Q: What does r2SCAN+D3(BJ) give for InGeS3 in C2/m?
A: The calculated band gap is 1.0 eV.

Task: estimate the r2SCAN result for PdNi2In in P4/mmm.
Answer: atomic volume 14 Å³ per atom

Task: estimate the PET-OMat-S (machine-learned potential) result for NiPd5Si3 in I-4m2.
Answer: bulk modulus B 155 GPa

Q: What does HSE06 give for VRe in Pm-3m (remark: doubtful: it includes the strain energy of another functional's geometry)?
A: The total energy with respect to the Imma structure is -48.66 meV/atom.

Task: estimate the PBEsol result for Ti6Co5Fe in Immm.
Answer: formation energy -0.4 eV per atom

Q: What does OFR2 give for HfIr5Al4 in P4/mmm?
A: The formation energy is -1.0 eV per atom.

Task: estimate the HSE06 result for CuAl4Sb4Te in Cm (remark: doubtful: it includes the strain energy of another functional's geometry).
Answer: formation energy -0.2 eV per atom

Q: What does HSE06 give for Ni2CoSi in F-43m?
A: The bulk modulus B is 247 GPa.

Q: What does PBEsol give for SnGe11Si2 in R3m?
A: The formation energy is 0.0 eV per atom.

Q: What does rev-vdW-DF2 give for Ni2Se3S in C2/m (+1.5% biaxial strain in the (010) plane, other dimensions held)?
A: The density of states within about 0.4 eV of the Fermi energy is 0.506 states/eV per atom, the E(ε) − E(0) is 3.410 meV/atom and the ⟨σ∥⟩ (tension positive) is 2.182 GPa.

Q: What does r2SCAN give for Ag3CuRu2 in Amm2 (biaxially strained by -1.5% in the (001) plane)?
A: The a is 4.600 Å, the unit cell dimension b is 2.679 Å, the c is 14.88 Å, the mass density is 10.67 g/cm³, the mean nearest-neighbour distance is 2.679 Å and the shortest Ru–neighbor distance in the first coordination shell is 2.679 Å.

Q: What does PBEsol give for Fe6Al5Ge in Cmmm?
A: The a is 4.018 Å, the unit cell dimension b is 12.06 Å, the c is 5.680 Å, the mass density is 6.548 g/cm³ and the mean nearest-neighbour distance is 2.434 Å.

Q: What does HSE06 give for CrPt2Al in P4/mmm (at the lattice parameters of CrPt2Ga)?
A: The density of states within about 0.4 eV of the Fermi energy is 0.216 states/eV per atom and the largest atomic spin magnetic moment is 3.785 Bohr magnetons.

Task: estimate the optB88-vdW result for AuBi in P63/mmc.
Answer: formation energy 0.0 eV per atom

Task: estimate the rigid-ion Morse (force field) result for cubic monocalcium silicate perovskite in Pm-3m (uniaxial [001] strain of -4.5%, laterally clamped).
Answer: E(ε) − E(0) 21.23 meV/atom and uniaxial stress (tension positive) -16.76 GPa

Task: estimate the PBEsol result for Zn3N2 (trizinc dinitride) in P63/mmc.
Answer: bulk modulus B 151 GPa

Q: What does PBEsol give for V2MoO8 in Cmm2?
A: The effective mass of electrons is 0.93 m₀.

Q: What does r2SCAN give for BiNbO4 (bismuth orthoniobate) in Cmc21 (uniaxial strain ε = -1% along [010])?
A: The atomic volume is 14 Å³ per atom.
In experiments on unstrained BiNbO4 (P-1), the volume is 13.55 Å³/atom (diffraction).

Task: estimate the SevenNet-l3i5 (machine-learned potential) result for Cu2CdIn2Se5 in Cm.
Answer: atomic volume 26 Å³ per atom

Q: What does HSE06+D3 give for CSe2 (carbon diselenide) in P42/mnm (pressure: 1 GPa)?
A: The lowest Γ-point phonon frequency excluding acoustic modes (imaginary reported as negative) is 32.16 cm⁻¹.

Task: estimate the r2SCAN result for MgCd5Se6 in R3.
Answer: a 7.481 Å, c 21.13 Å, mass density 5.157 g/cm³ and mean nearest-neighbour distance 2.622 Å

Q: What does PET-OMAD-S (machine-learned potential) give for Cu4GeSb3 in Pm-3m?
A: The elastic stiffness c11 is 176.2 GPa, the elastic stiffness c12 is 52.40 GPa and the elastic stiffness c44 is -3.92 GPa.

Q: What does r2SCAN give for Ag3Bi2 in C2/m (at the lattice parameters of Ag3In2)?
A: The density of states within about 0.2 eV of the Fermi energy is 0.375 states/eV per atom.

Q: What does r2SCAN give for Ni2In in Cmcm (uniaxial strain ε = -1.5% along [100])?
A: The longest Ni bond length in the first coordination shell is 2.887 Å and the ⟨ε⊥⟩ is 0.672 %.

Task: estimate the MACE-MPA-0 (machine-learned potential) result for MnPd5Ni6 in Pmm2.
Answer: formation energy 0.0 eV per atom

Task: estimate the r2SCAN result for Ba2Cu6In in P-3m1 (at the lattice parameters of Ba2Ag6In).
Answer: density of states within about 0.2 eV of the Fermi energy 0.530 states/eV per atom

Q: What does MS-B86bl give for NbCoNiAl in P4/nmm?
A: The density of states within about 0.4 eV of the Fermi energy is 0.515 states/eV per atom and the degree of spin polarisation around EF is -20.41 %.

Task: estimate the r2SCAN+D3(BJ) result for La2SnBr2 in R-3m.
Answer: reciprocal of the direction-averaged inverse hole effective mass 0.676 m₀

Q: What does HSE06 give for Ta3Mo2CN4 in P3m1?
A: The calculated band gap is 0.0 eV.

Q: What does optPBE-vdW give for PdCoSn6 in R-3?
A: The density of states within about 0.2 eV of the Fermi energy is 0.639 states/eV per atom.

Q: What does PBEsol give for CaZnTeSO8 in P3m1 (remark: doubtful)?
A: The reciprocal of the direction-averaged inverse hole effective mass is 4.495 m₀.

Q: What does HISS give for La2YMn4Sn4 in Immm (pressure: 2 GPa) (remark: not the ground state)?
A: The calculated band gap is 0.0 eV.